Compound	Symmetry	Case	observed	Method	Result
AlN	-	-	shear modulus 137 GPa (ceramic, 298 K, hot-pressed), Young's modulus 310 GPa (hexagonal), C11 410 GPa (wurtzite, 300 K), C12 148.5 GPa (single crystal, ultrasonic pulse-echo)	PBEsol	hole mass (harmonic mean over directions) 0.656 m_e; shear modulus (Hill average) 120.3 GPa; Young's modulus (Hill average) 301.0 GPa; elastic constant C11 381.2 GPa; elastic constant C12 136.6 GPa
TaW2Nb	F-43m	-	-	PBEsol	lowest optical phonon at the zone centre (negative if imaginary) 162.4 cm⁻¹; electrons' mean free path at 300 K 11.94 nm
L12 AuCu3	Pm-3m	at 4 GPa	AuCu3 (Pm-3m) at ambient pressure: volume 13.08 Å³/atom (diffraction)	LDA	volume 12.2 Å³ per atom
NiAs-type SnCu	#194	+1.2% biaxial strain in the (0001) plane	unstrained SnCu (P63/mmc): volume 19.33 Å³/atom (diffraction)	PBEsol	volume 18.6 Å³ per atom
AuAg₂Sn	#187	-	-	MACE-MPA-0 (machine-learned potential)	volume 20.2 Å³ per atom
YSe	#225	on the lattice of YS	-	r2SCAN	density of states within about 0.2 eV of the Fermi level 0.417 states/eV per atom; mean Fermi velocity 9.811 10⁵ m/s; Drude plasma energy (mean over directions) 7.184 eV; resistivity times mean free path, ρλ (mean over directions) 9.698 10⁻¹⁶ Ω m²
NiAgRu2	I4/mmm	-	-	PBEsol	lowest optical phonon at the zone centre (negative if imaginary) 147.5 cm⁻¹
Li	#229	at 2 GPa	Li (Im-3m) at ambient pressure: C44 10.8 GPa (single crystal); Li (bcc, Im-3m) at ambient pressure: Poisson's ratio 0.359	PBE	elastic constant C44 12.20 GPa; Poisson's ratio (Hill average) 0.396